Simulation summary

compound, space group, case, functional, remark, result, lab value
AlInN2, Cm, -, PBE0@PBE, -, computed width of the largest electronic gap close to E_F 2.963 eV; computed E_gap (HOMO-LUMO) 2.963 eV, "Al0.5In0.5N (alloy, wurtzite, P63mc): optical gap = 2.56 eV (film, sputtered on sapphire, degenerate n-type 10^20-10^21 cm-3, Burstein-Moss shifted)"
Y2Sc2AlN5, Cm, -, HSE06, -, computed width of the largest electronic gap close to E_F 1.448 eV; computed E_gap (HOMO-LUMO) 1.448 eV, -
InS, R3m, -, HSE06@PBE, -, computed width of the largest electronic gap close to E_F 1.456 eV; computed E_gap (HOMO-LUMO) 1.456 eV, "InS (Pnnm): band gap = 1.9 eV (single crystal, 300 K, optical measurements)"
CuAu-I AlInAs2, -, "V_As (q = 0) defect, 32-atom cell", PBEsol, -, computed width of the largest electronic gap close to E_F 0.803 eV; computed E_gap (HOMO-LUMO) 0.000 eV, -
orthorhombic magnesium silicon nitride, -, -, RPBE+D3, -, computed width of the largest electronic gap close to E_F 4.080 eV; computed E_gap (HOMO-LUMO) 4.080 eV, "band gap = 5.6 eV (wurtzite-type superstructure, orthorhombic, powder, X-ray absorption and emission spectroscopy)"
GaInN2, P3m1, "Ga_In (q = 0) defect (site 3 of 3), 36-atom cell", PBE+D3(BJ), -, computed width of the largest electronic gap close to E_F 0.371 eV; computed E_gap (HOMO-LUMO) 0.371 eV, "In0.5Ga0.5N (alloy, wurtzite, P63mc): band gap = 1.75 eV (film, 295 K, optical absorption)"
Al5BP6, Cm, "H_i (q = 0) defect, 36-atom cell", r²SCAN0, doubtful, computed width of the largest electronic gap close to E_F 2.306 eV, -
In7Te10, R32, "V_Te (q = 0) defect (site 5 of 5), 34-atom cell", PBE, -, computed width of the largest electronic gap close to E_F 0.601 eV; computed E_gap (HOMO-LUMO) 0.601 eV, -
GeS (germanium monosulfide), -, "Sb_S defect in a sheet, 25% Sb", r2SCAN, -, computed width of the largest electronic gap close to E_F 0.438 eV; computed E_gap (HOMO-LUMO) 0.000 eV, -
1T-hafnium disulfide, -, "V_S (q = 0) defect, under +3% of biaxial strain in the (0001) plane, 27-atom cell", HSE03, -, computed width of the largest electronic gap close to E_F 1.616 eV; computed E_gap (HOMO-LUMO) 0.145 eV, undoped HfS2 (P-3m1): band gap = 1.9 eV
Al3PAs2, Imm2, -, HSE06@PBE, -, computed width of the largest electronic gap close to E_F 2.153 eV; computed E_gap (HOMO-LUMO) 2.153 eV, -
HfLi8O6, R-3, "N_O defect, 16.7% N", HSE06@PBE, -, computed width of the largest electronic gap close to E_F 3.540 eV; computed E_gap (HOMO-LUMO) 1.922 eV; cell spin magnetic moment 1 Bohr magnetons; largest local spin magnetic moment μ_spin 0.262 Bohr magnetons, -